{"compound": "KGdTe2", "space_group": "R-3m", "system": "+1.6% uniaxial strain along [0001]", "method": "DFT (PBEsol)", "average transverse strain [%]": -0.406}
{"compound": "MAX-phase Ti2AlN", "method": "HISS", "calculated band gap [eV]": 0.00, "measured": "band gap = 0 eV (MAX phase, a metal, no gap)"}
{"compound": "MgBeSn2P2As2", "space_group": "P1", "system": "+3% biaxial strain in the (001) plane", "method": "hybrid DFT (HSE06)", "unit-cell parameter a [angstrom]": 5.869, "unit cell dimension b [angstrom]": 5.875, "lattice parameter c [angstrom]": 6.947, "crystal density [g/cm³]": 4.150, "mean nearest-neighbour distance [angstrom]": 2.378, "d_min(Be–first shell) [angstrom]": 2.229}
{"compound": "Ru2Ni3Ag", "space_group": "P4/mmm", "method": "DFT (PBEsol)", "enthalpy of formation [eV atom⁻¹]": 0.18}
{"compound": "monoclinic Ge4S2SeTe", "space_group": "Cm", "system": "at p = 1 GPa", "method": "WC", "remark": "doubtful: the gap is so narrow that the bands may be crossed or inverted", "calculated E_g (direct) [eV]": 0.132}
{"compound": "wurtzite BeSe", "method": "rev-vdW-DF2", "total energy per atom referenced to the zinc-blende (B3) structure [meV atom⁻¹]": 7.32}
{"compound": "Cu3ZnAl2", "space_group": "P4/mmm", "method": "MACE-MPA-0 (machine-learned potential)", "enthalpy of formation [eV atom⁻¹]": -0.15}
{"compound": "orthorhombic CdHfO3", "space_group": "Cmcm", "system": "lattice parameters set to CaHfO3 values", "method": "DFT (PBEsol)", "remark": "without LO-TO splitting", "highest optical phonon frequency at Γ [cm⁻¹]": 679}
{"compound": "cubic TiAg2In", "space_group": "F-43m", "system": "lattice parameters set to ZrAg2In values", "method": "DFT (r2SCAN)", "mean nearest-neighbour distance [angstrom]": 2.936, "average of the 8 shortest interatomic distances from the Ti site [angstrom]": 2.936}
{"compound": "body-centered cubic V", "system": "+1.5% uniaxial deformation along [111]", "method": "BLYP", "calculated band gap [eV]": 0.00, "measured": "unstrained V (Im-3m): band gap = 0 eV (a metal, no gap)"}
{"compound": "Zn2SiO4", "space_group": "I-42m", "method": "r2SCAN0", "calculated E_g (direct) [eV]": 6.268, "measured": "Zn2SiO4 (willemite, R-3): band gap = 5.4 eV"}
{"compound": "tetragonal KN3", "space_group": "I4/mcm", "method": "vdW-DF-cx", "calculated E_g (direct) [eV]": 4.035}
{"compound": "hexagonal Zr2TaB6", "space_group": "P6/mmm", "method": "DFT (PBEsol)", "crystal density [g/cm³]": 8.163, "mean nearest-neighbour distance [angstrom]": 2.022, "unit-cell parameter a [angstrom]": 5.422, "lattice parameter c [angstrom]": 3.421, "average of the 12 shortest interatomic distances from the Ta site [angstrom]": 2.475}
{"compound": "cubic MgTa3C", "space_group": "Pm-3m", "method": "DFT (LDA)", "V/N [Å^3/atom]": 15.6}
{"compound": "tetragonal BaIn2Ga2", "space_group": "I4/mmm", "system": "at p = 4 GPa", "method": "DFT (PBEsol)", "average DOS within approximately ±0.2 eV of the Fermi level [states/eV per atom]": 0.214}
{"compound": "trigonal GaAl2N3", "space_group": "P3m1", "system": "-1% biaxial strain parallel to (0001)", "method": "DFT (PBEsol)", "V/N [Å^3/atom]": 10.6}